Task: estimate the GGA-PBE result for a (11-20) slab of GdAgS2 in R3m, no. 160 (thickness t = 6.6 Å).
Answer: net magnetic moment μ 1.8 Bohr magnetons per atom

Task: estimate the GGA-PBEsol result for beta-MoB in Cmcm.
Answer: length of lattice vector a 3.134 angstrom, b lattice parameter 8.465 angstrom and unit-cell parameter c 3.071 angstrom
Measurements on it find a = 3.142, b = 8.496, c = 3.072 Å (on the paper's own axes).

Q: What does PET-OMat-S (machine-learned potential) give for SiGe in R-3m?
A: The cell volume per atom is 22 Å^3/atom.

Q: What does vdW-DF-cx give for YScN2 in P4/nmm, no. 129 (remark: doubtful: the gap is so narrow that the bands may be crossed or inverted)?
A: The calculated smallest direct gap is 0.057 eV.

Task: estimate the GGA-PBEsol result for a neutral Ag vacancy in KMo2AgC2 in P-6m2 (24-atom cell, from the pure elements).
Answer: formation enthalpy 1.6 eV

Q: What does GGA-PBE give for the (11-20) surface of MgSnSTe in R3m (10.1 Å film) (remark: doubtful: it includes the strain energy of another functional's geometry)?
A: The surface energy σ is 0.3 J/m2.

Task: estimate the MS2 result for a (0001) slab of beta-Si3N4 (thickness t = 7.3 Å) (remark: doubtful: it includes the strain energy of another functional's geometry).
Answer: surface energy σ 3.0 J/m2
As measured, Si3N4 (phase not stated) has a mean surface energy of 1.8 J/m² (powder, clean, not oxidised).

Task: estimate the MACE-MPA-0 (machine-learned potential) result for Cs3OBr in Pm-3m, no. 221.
Answer: cell volume per atom 40 Å^3/atom

Q: What does GGA-PBEsol give for ScZnInO4 in R3m, no. 160?
A: The me* is 0.25 m0.

Q: What does GGA-PBE give for the (100) surface of Ga4AlP5 in I-4 (13.1 Å film)?
A: The calculated smallest direct gap is 1.361 eV.

Task: estimate the GGA-PBEsol result for LiFeAs in P4/nmm (remark: doubtful).
Answer: cell volume per atom 14 Å^3/atom
When it is measured, the volume is 14.94 Å³/atom (100 K, diffraction).

Task: estimate the PET-OMAD-S+D3(BJ) (machine-learned potential) result for MoSeTe in Cm.
Answer: cell volume per atom 21 Å^3/atom

Q: What does mBJ give for ScInAlGaO6 in R3, no. 146?
A: The calculated largest energy gap near the Fermi level is 5.028 eV and the calculated energy of the lowest unoccupied state relative to the highest occupied state is 5.028 eV.

Task: estimate the SCAN result for the (100) surface of NaAlGe in P4/nmm (10.5 Å film).
Answer: E_vac − EF 3.6 eV

Task: estimate the PET-OMat-S (machine-learned potential) result for SnSb2Te4 in R-3m (remark: doubtful: it includes the strain energy of another functional's geometry).
Answer: E_f -0.2 eV atom⁻¹
Measurements on it find a formation enthalpy of -143.6 kJ/mol (powder, 298 K, EMF of concentration cells).

Task: estimate the HSE06@PBE result for SnGeO4 in C2, no. 5.
Answer: calculated bandgap energy 4.2 eV

Q: What does r2SCAN meta-GGA give for a neutral Si interstitial in SnGe2Si5 in R3m (32-atom cell, from the pure elements) (remark: doubtful: it includes the strain energy of another functional's geometry)?
A: The formation enthalpy is 3.5 eV.

Task: estimate the SevenNet-0 (machine-learned potential) result for a (11-20) slab of BaSi2 in P6/mmm, no. 191 (thickness t = 6.2 Å).
Answer: surface energy σ 0.4 J/m2

Q: What does GGA-PBEsol give for Ti2TaNbV2N6 in C2, no. 5?
A: The cell volume per atom is 9 Å^3/atom.

Task: estimate the GGA-PBEsol result for Sb substituting for S in rock-salt EuS in Fm-3m (6.25% Sb).
Answer: DOS within ~0.4 eV of EF 0.872 states/eV per atom, spin polarisation in the vicinity of the Fermi level 84.89 %, M_tot per cell 110.5 Bohr magnetons and maximum spin magnetic moment on a single atom 6.744 Bohr magnetons

Task: estimate the r2SCAN meta-GGA result for a (001) slab of MoCo2B4 in Immm, no. 71 (thickness t = 18.6 Å).
Answer: E_vac − EF 5.0 eV

Task: estimate the GGA-PBEsol result for a (001) slab of Ta2NbC3 in Immm, no. 71 (thickness t = 9.4 Å).
Answer: DOS within ~0.2 eV of EF 0.407 states/eV per atom

Q: What does DFT-LDA give for a neutral missing C atom in Ti2CN in P4/mmm, no. 123 (32-atom host supercell)?
A: The DOS within ~0.4 eV of EF is 0.332 states/eV per atom.

Task: estimate the BLYP result for rhombohedral LaFeO3.
Answer: DOS within ~0.4 eV of EF 0.572 states/eV per atom, spin polarisation in the vicinity of the Fermi level -60.62 % and maximum spin magnetic moment on a single atom 2.692 Bohr magnetons
Experimentally, LaFeO3 (Pnma) has an ordered moment of 4.6 μB (for Fe).